Task: estimate the DFT-PBEsol result for a (110) slab of InLiO (indium lithium oxide) in No. 123 (thickness t = 6.4 Å).
Answer: density of states within about 0.2 eV of the Fermi energy 0.179 states/eV per atom

Task: estimate the DFT-PBEsol result for the (10-10) surface of In6PSb5 in P-3m1 (3.7 Å film) (remark: doubtful).
Answer: density of states within about 0.2 eV of the Fermi energy 0.610 states/eV per atom

Task: estimate the optB88-vdW result for NbS2Se2W in No. 8.
Answer: density of states within about 0.2 eV of the Fermi energy 0.513 states/eV per atom

Q: What does DFT-PBE give for a (11-20) slab of C2SiTa in No. 160 (thickness t = 4.8 Å)?
A: The density of states within about 0.2 eV of the Fermi energy is 0.276 states/eV per atom.

Q: What does DFT-PBEsol give for a (100) slab of tetratantalum hafnium pentacarbide in No. 12 (thickness t = 9.1 Å)?
A: The density of states within about 0.2 eV of the Fermi energy is 0.429 states/eV per atom.

Task: estimate the DFT (LDA) result for dicobalt boride in No. 140.
Answer: density of states within about 0.2 eV of the Fermi energy 1.135 states/eV per atom, spin polarization near the Fermi level -48.45 % and maximum local spin moment 0.795 μB
Experimentally, it has an ordered moment of 0.81 μB (single crystal, for Co, magnetometry).

Q: What does DFT (r2SCAN) give for the (010) surface of PdNiSi2 in Pmn21 (10.7 Å film)?
A: The density of states within about 0.2 eV of the Fermi energy is 0.301 states/eV per atom.

Task: estimate the DFT (LDA) result for a (100) slab of 2H AlCu3 martensite (thickness t = 4.2 Å).
Answer: density of states within about 0.2 eV of the Fermi energy 0.405 states/eV per atom

Q: What does DFT (r2SCAN) give for YCo2B2 (yttrium cobalt boride) in No. 139?
A: The density of states within about 0.2 eV of the Fermi energy is 0.318 states/eV per atom.

Task: estimate the r2SCAN+rVV10 result for a (110) slab of intermetallic RuNi in No. 123 (thickness t = 10.9 Å).
Answer: density of states within about 0.2 eV of the Fermi energy 1.384 states/eV per atom

Task: estimate the DFT (LDA) result for a sheet of GeSe4Sn in No. 10 (2-layer stack).
Answer: density of states within about 0.2 eV of the Fermi energy 0.196 states/eV per atom

Q: What does vdW-DF-cx give for a (001) slab of BaNiS2 (barium nickel sulfide) in No. 129 (thickness t = 8.8 Å)?
A: The density of states within about 0.2 eV of the Fermi energy is 0.469 states/eV per atom.

Q: What does DFT-PBEsol give for a (001) film of tantalum(IV) carbide (~11 Å thick, outermost Ta replaced by Nb)?
A: The density of states within about 0.2 eV of the Fermi energy is 0.337 states/eV per atom.

Task: estimate the DFT-PBE result for MoCrC2 (molybdenum chromium carbide) in No. 164.
Answer: density of states within about 0.2 eV of the Fermi energy 0.453 states/eV per atom and mean carrier speed at the Fermi energy 2.904 10⁵ m/s

Q: What does r2SCAN+D3(BJ)-ATM+SOC give for a (001) slab of GePt2Si in No. 4 (thickness t = 10.9 Å)?
A: The density of states within about 0.2 eV of the Fermi energy is 0.333 states/eV per atom.

Task: estimate the DFT (r2SCAN) result for the (101) surface of AuTl2 in I4/mcm (11.1 Å film).
Answer: density of states within about 0.2 eV of the Fermi energy 0.349 states/eV per atom

Task: estimate the DFT-PBEsol result for BaSrCuO3 (barium strontium copper oxide) in No. 44.
Answer: density of states within about 0.2 eV of the Fermi energy 0.119 states/eV per atom

Q: What does DFT-PBE give for a (110) slab of intermetallic Fe2CoNi in No. 123 (thickness t = 8.2 Å)?
A: The density of states within about 0.2 eV of the Fermi energy is 0.798 states/eV per atom, the spin polarization near the Fermi level is -65.38 % and the maximum local spin moment is 2.929 μB.

Q: What does DFT-PBE give for the (001) surface of C49 TiSi2 in Cmcm (8.9 Å film)?
A: The density of states within about 0.2 eV of the Fermi energy is 0.345 states/eV per atom.

Q: What does DFT-PBE give for a (11-20) slab of CHf3N3Zr in No. 160 (thickness t = 6.5 Å)?
A: The density of states within about 0.2 eV of the Fermi energy is 0.512 states/eV per atom.

Q: What does DFT-PBE give for a (10-10) slab of sudburyite (palladium monoantimonide) in No. 194 (thickness t = 3.5 Å)?
A: The density of states within about 0.2 eV of the Fermi energy is 0.793 states/eV per atom.

Q: What does DFT-PBE give for CuPt-ordered Ga2AsSb in R3m (remark: doubtful)?
A: The density of states within about 0.2 eV of the Fermi energy is 0.022 states/eV per atom.

Task: estimate the PBE+D3(BJ) result for a sheet of ReSSe in No. 164 (2-layer stack).
Answer: density of states within about 0.2 eV of the Fermi energy 0.620 states/eV per atom

Task: estimate the optB88-vdW result for a sheet of CClGa in No. 164 (layer count 1).
Answer: density of states within about 0.2 eV of the Fermi energy 0.122 states/eV per atom

Q: What does DFT-PBEsol give for a (110) slab of L10 CoPt in No. 123 (thickness t = 11.4 Å)?
A: The density of states within about 0.2 eV of the Fermi energy is 1.314 states/eV per atom, the spin polarization near the Fermi level is -77.41 % and the maximum local spin moment is 2.111 μB.

Task: estimate the DFT-PBE result for a (100) slab of intermetallic TaW in No. 65 (thickness t = 14.4 Å).
Answer: density of states within about 0.2 eV of the Fermi energy 0.934 states/eV per atom

Task: estimate the rev-vdW-DF2 result for a (001) film of germanium(IV) oxide (~9 Å thick, outermost O replaced by Te).
Answer: density of states within about 0.2 eV of the Fermi energy 0.375 states/eV per atom

Task: estimate the optB88-vdW result for a (101) slab of SrNi2Ge2 (strontium nickel germanide) in No. 139 (thickness t = 11.5 Å).
Answer: density of states within about 0.2 eV of the Fermi energy 0.658 states/eV per atom

Task: estimate the DFT (r2SCAN) result for the (010) surface of TaNbAsP in Imm2 (6.8 Å film).
Answer: density of states within about 0.2 eV of the Fermi energy 0.435 states/eV per atom

Task: estimate the DFT (LDA) result for a (0001) film of elemental antimony (film thickness ~7 Å) (remark: doubtful).
Answer: density of states within about 0.2 eV of the Fermi energy 0.103 states/eV per atom

Q: What does DFT-PBE give for a (111) film of intermetallic Ag3Au (film thickness ~9 Å) (remark: doubtful)?
A: The density of states within about 0.2 eV of the Fermi energy is 0.199 states/eV per atom.

Q: What does PBE+D3(BJ) give for titanium disulphide in No. 164?
A: The density of states within about 0.2 eV of the Fermi energy is 0.176 states/eV per atom and the mean carrier speed at the Fermi energy is 3.338 10⁵ m/s.